DFT results

Within HSE06@PBE, a thin (11$\bar{2}$0)-oriented layer of InGaN$_2$ (approximately 8 Å thick, indexed in the unit cell of the ordered structure) is found to have a calculated lowest direct band-gap energy E$_{dir}$ of 1.678 eV.
Ti$_2$CN (010) in C2/m (thickness t = 4.5 Å) was studied in DFT (PBE) (remark: doubtful: it includes the strain energy of another functional's geometry), where its γ$_{surf}$ equals 3.43 J/m².
Pb substituting for Al in InGa2AlO6 in R3 (1 in 4) was studied in DFT (PBEsol), where its calculated maximum gap around the Fermi energy equals 1.389 eV and its calculated highest occupied to lowest unoccupied eigenvalue gap equals 0.000 eV.
Within DFT (PBEsol), In3PSb2 in Imm2 (remark: without LO-TO splitting) is found to have a highest Γ-point phonon frequency of 300 cm-1.
Ge2AsP in Cm was studied in MACE-MPA-0+D3(BJ) (machine-learned potential) (remark: without LO-TO splitting), where its highest Γ-point phonon frequency equals 319 cm-1.
GeBi2Te4 in R-3m was studied in vdW-DF-cx, where its volume equals 32.5 Å³ per atom. As measured, it has a volume of 29.61 Å³/atom (diffraction).
Within r2SCAN meta-GGA, cubic SrTiO$_3$ is found to have a volume of 11.9 Å³ per atom. Measurements on it find a volume of 11.91 Å³/atom (diffraction).
NiPS3 in C2/m was studied in B3LYP, where its calculated maximum gap around the Fermi energy equals 2.885 eV, its calculated highest occupied to lowest unoccupied eigenvalue gap equals 2.885 eV and its largest single-site spin moment (m$_{max}$) equals 1.426 μ_B. Measurements on it find an optical gap of 1.6 eV (monoclinic) and an ordered moment of 1.05 μB (monoclinic layered honeycomb, for Ni, quoted from earlier experiment).
Y$_4$HfZrSi$_2$O$_{14}$ in Cm was studied in DFT-LDA, where its volume equals 14.0 Å³ per atom.
Within LDA+U, a neutral Mg vacancy in MgCuO3 in R-3 (40-atom cell) is found to have a total spin moment per cell of 6 μ_B and a largest single-site spin moment (m$_{max}$) of 0.763 μ_B.
Within DFT (PBE), Sr$_3$Ca$_2$O$_5$ in C2/m (remark: doubtful) is found to have a CBM effective mass of 0.50 mₑ.
Within r²SCAN+rVV10, a neutral zirconium vacancy (VZr) in polar orthorhombic ZrO$_2$ (periodic cell with 24 atoms) is found to have a total spin moment per cell of 4 μ_B and a largest single-site spin moment (m$_{max}$) of 0.880 μ_B.
Within rev-vdW-DF2, a two-dimensional (2D) nanosheet of Ge$_2$SeTe in P2$_1$/m (2 ML) (remark: doubtful: the cells may differ in a second way, such as a distortion that only some of them made, so their differences needn't come from the stated change) is found to have an E$_{vac}$ − E$_{CBM}$ of 4.05 eV.
A neutral germanium antisite on the silicon site (GeSi) (site 2 of 4) in Ge$_2$Si in P3m1 (36-atom supercell, Si-rich conditions) was studied in DFT (PBEsol) (remark: doubtful), where its formation energy equals -0.05 eV.
Within PET-OMAD-S+D3(BJ) (machine-learned potential), boron on the carbon site (BC) (site 1 of 2) in SiC in Cmc2$_1$ ((11$\bar{2}$0)-oriented, in-plane biaxial strain of +2%, 1 of 16 sites doped) is found to have a substitutional energy of 1.80 eV.
Within DFT (PBE), B1 CdTe (110) (thickness t = 8.6 Å) is found to have an average nearest-neighbor distance of 2.865 Å, a slab thickness between the outermost nuclei of 6.891 Å and a min. internuclear distance of 2.855 Å.
Cd$_5$SeTe$_4$ in Cm was studied in DFT (PBEsol), where its calculated maximum gap around the Fermi energy equals 0.315 eV and its calculated highest occupied to lowest unoccupied eigenvalue gap equals 0.315 eV. In experiments on Cd5SeTe4 (alloy, F-43m), the band gap is 1.43 eV (photoluminescence).
Within r²SCAN+rVV10, Ag substituting for Sn in SnBiSbTe4 in C2/m (1 in 6) is found to have a calculated maximum gap around the Fermi energy of 0.499 eV and a calculated highest occupied to lowest unoccupied eigenvalue gap of 0.000 eV.
Within DFT (PBE), CsI$_3$ (001) in Pnma (thickness t = 5.0 Å) is found to have a valence band maximum below the vacuum level of 5.99 eV.
BaLi$_2$GeS$_4$ (100) in I$\bar{4}$2m (thickness t = 16.7 Å) was studied in vdW-DF-cx, where its valence band maximum below the vacuum level equals 5.97 eV.
Within MACE-MPA-0 (machine-learned potential), LaScO$_3$ in P2$_1$/m is found to have a volume of 16.3 Å³ per atom. Measurements on LaScO3 (Pnma) find a volume of 13.31 Å³/atom (diffraction).
WSSe in Cm was studied in PBE+D3(BJ), where its avg. interlayer spacing equals 6.258 Å.
Within DFT (PBEsol), a neutral He interstitial in Nb3S4 in P63/m (28-atom cell) is found to have an electronic density of states near the Fermi level (within about 0.4 eV) of 0.389 states/eV per atom.
Within r2SCAN meta-GGA, fluorite-type LuH$_2$ is found to have an electronic density of states near the Fermi level (within about 0.2 eV) of 0.178 states/eV per atom and a Fermi velocity averaged over the Fermi surface of 7.746 10⁵ m/s.